* Mg2O4Ti (space group P-1, no. 2): rigid-ion Morse (force field) volume 11.9 Å³/atom
* Bi4OSTe4 (space group P2/m, no. 10): SCAN+rVV10 volume 29.5 Å³/atom
* CdPbRb4SnZn (space group Cm, no. 8): MACE-MPA-0 (machine-learned potential) volume 42.3 Å³/atom
* Mg3Ru (space group I4/mmm, no. 139): r2SCAN volume 17.2 Å³/atom
* Ag2AlInSe4 (space group C2): HSE06 volume 26.5 Å³/atom
* FGaS (space group Pnnm, no. 58): rVV10 volume 17.9 Å³/atom
* ordered Al0.5In0.5SiS3 (space group P312, no. 149): HSE06+D3 volume 21.1 Å³/atom
* Ti5In (space group P-62m): MACE-MPA-0 (machine-learned potential) volume 17.9 Å³/atom
* AgCuZn2 (space group Imma, no. 74): optPBE-vdW volume 15.1 Å³/atom
* Li3O4Os (space group C2/m, no. 12): PBEsol (remark: not the ground state) volume 8.8 Å³/atom
* Br5SbSr4 (space group C2/m, no. 12): r2SCAN volume 38.7 Å³/atom
* As4O2SSe3 (space group Cm, no. 8): SevenNet-0+D3(BJ) (machine-learned potential) volume 20.5 Å³/atom
* Co4Fe3Ni (space group P-6m2, no. 187): PBEsol volume 10.6 Å³/atom
* ordered Si0.5Ge0.5 (space group Pmma, no. 51): r2SCAN volume 21.4 Å³/atom
* IrO3Sr (space group P63mc, no. 186): PBEsol volume 13.7 Å³/atom
* PdAsS (space group P213): PBEsol volume 17.3 Å³/atom; vs experiment: volume 17.56 Å³/atom (diffraction)
* Cu5Zn6 (space group Immm, no. 71): PBEsol volume 12.8 Å³/atom
* Ag2CuMg (space group I4/mmm, no. 139): r2SCAN+D3(BJ) volume 15.6 Å³/atom
* Ag5Au3Sn (space group Imm2, no. 44): HSE06 volume 18.2 Å³/atom
* Ag4Au5Zn4 (space group I4/m, no. 87): PET-OMat-S (machine-learned potential) volume 16.9 Å³/atom
* MnNiSn (space group F-43m, no. 216): PBEsol volume 16.1 Å³/atom
* Cr2O6Re (space group P42/mnm, no. 136): CHGNet 0.3.0 (machine-learned potential) volume 10.8 Å³/atom; vs experiment: volume 10.22 Å³/atom (diffraction)
* BeZn3SeTe3 (space group Cm): r2SCAN volume 25.6 Å³/atom
* AlCu3 (space group Immm, no. 71): PET-OMat-S (machine-learned potential) volume 12.4 Å³/atom